Calculated properties

Q: What does LDA give for Pt4TaS6Se4 [P3m1, No. 156]?
A: The density of states within about 0.4 eV of the Fermi energy is 0.227 states/eV per atom.

Task: estimate the N12 result for TlKO [C2/m, No. 12] (+0.8% [100] uniaxial strain).
Answer: calculated band-gap energy 1.21 eV

Q: What does GGA-PBE give for Sn6Fe3La [Pmmn, No. 59]?
A: The average volume per atom is 21.0 A^3/atom.

Task: estimate the MN15-L result for Sn2PbSrO6 [I-42m, No. 121] ((100) in-plane biaxial strain of +3%).
Answer: electron effective mass 0.38 m_e

Q: What does HSE give for HfCaNa2Te4 [P2/m, No. 10]?
A: The shortest Hf–neighbor distance in the first coordination shell is 2.890 angstrom and the longest Hf bond length in the first coordination shell is 2.951 angstrom.

As measured, CO2 (Pa-3) has a volume of 14.82 Å³/atom (150 K, diffraction).
Q: What does HSE06+D3 give for dry ice (CO2)?
A: The average volume per atom is 15.3 A^3/atom.

Q: What does GGA-PBEsol give for CoTi [Pm-3m, No. 221] ((110) in-plane biaxial strain of -1%)?
A: The average volume per atom is 12.6 A^3/atom.

Experiment gives unstrained BaSi2 (P-3m1) a volume of 25.20 Å³/atom (diffraction).
Task: estimate the GGA-PBEsol result for BaSi2 [P4_332, No. 212] ((001) in-plane biaxial strain of -1.5%).
Answer: average volume per atom 24.3 A^3/atom

Task: estimate the r²SCAN result for Ba2BiBr [R-3m] (-3% biaxial strain in the (0001) plane).
Answer: strain energy 10.41 meV/atom and half-trace of the in-plane stress tensor (compression negative) -1.258 GPa

Task: estimate the HSE result for InAcOS2 [P4/nmm, No. 129].
Answer: electron effective mass 1.09 m_e

Q: What does r2SCAN+rVV10 give for PtTi2HfSe8 [P2/m, No. 10]?
A: The average volume per atom is 22.9 A^3/atom.

Task: estimate the EAM (force field) result for Au5Fe [C2/m, No. 12].
Answer: average volume per atom 16.0 A^3/atom

Q: What does GFN1-xTB (tight binding) give for 2H-GeC?
A: The calculated Eg^dir is 2.984 eV.

Q: What does HSE give for In2Ni4Ir2C [P4/mmm, No. 123]?
A: The calculated band-gap energy is 0.00 eV.

Task: estimate the GGA-PBEsol result for KSbF6 [R-3, No. 148] (cell parameters taken from KUF6).
Answer: Voigt–Reuss–Hill shear modulus 2.22 GPa, isotropic Young's modulus in the Voigt–Reuss–Hill (VRH) scheme 6.05 GPa, C11 14.51 GPa, C12 9.70 GPa and C13 4.39 GPa

Task: estimate the HISS+SOC result for CoAgAl6 [R-3].
Answer: average volume per atom 18.2 A^3/atom